Calculated properties

Task: estimate the r2SCAN result for Na₂ZnSnS₄ (sodium zinc tin sulfide) in I4̄, No. 82.
Answer: total magnetic moment per atom 0.00 Bohr magnetons per atom

Task: estimate the r2SCAN+rVV10 result for Na₂ZnBr₄ (sodium zinc bromide) in Pnma, No. 62.
Answer: volume per atom 28.7 A^3/atom
As measured, it has a volume of 29.81 Å³/atom (diffraction).

Task: estimate the r2SCAN result for Zn11BeTi24O60 in Imm2.
Answer: ρ 3.74 g/cc, decomposition energy (negative if stable) 128 meV per atom and cohesive energy (E_coh) 5.97 eV atom⁻¹

Q: What does r2SCAN+rVV10 give for BaIrGa3 in Imma?
A: The ρ is 8.16 g/cc, the decomposition energy (negative if stable) is 8 meV per atom, the cohesive energy (E_coh) is 4.37 eV atom⁻¹ and the total DOS at the Fermi energy is 0.26 per eV per atom.

Task: estimate the HSE06 result for Ca₂CuZn₂As₃ (calcium copper zinc arsenide) in P6₃/mmc, No. 194.
Answer: theoretical energy gap 0.83 eV

Task: estimate the r2SCAN+rVV10 result for Hf2Ge in I4/mcm.
Answer: particle elongation (Gibbs–Wulff construction) 1, flatness of the minimum-surface-energy crystal shape 1.059, area-averaged γ of the equilibrium crystal shape (ECS) 2.35 J m⁻², 5 nm particle formation energy -0.396 eV atom⁻¹ and Wulff shape sphericity Ψ 0.96

Task: estimate the r2SCAN+rVV10 result for HgGeS in P2₁/m, No. 11.
Answer: ρ 6.97 g/cc, decomposition energy (negative if stable) 78 meV per atom and cohesive energy (E_coh) 2.73 eV atom⁻¹

Q: What does r2SCAN give for AuSb₂ (gold antimonide) in Pa3̄, No. 205?
A: The ΔEf is -0.06 eV atom⁻¹.
In the lab, it shows a formation enthalpy of -19.5 kJ/mol (298 K).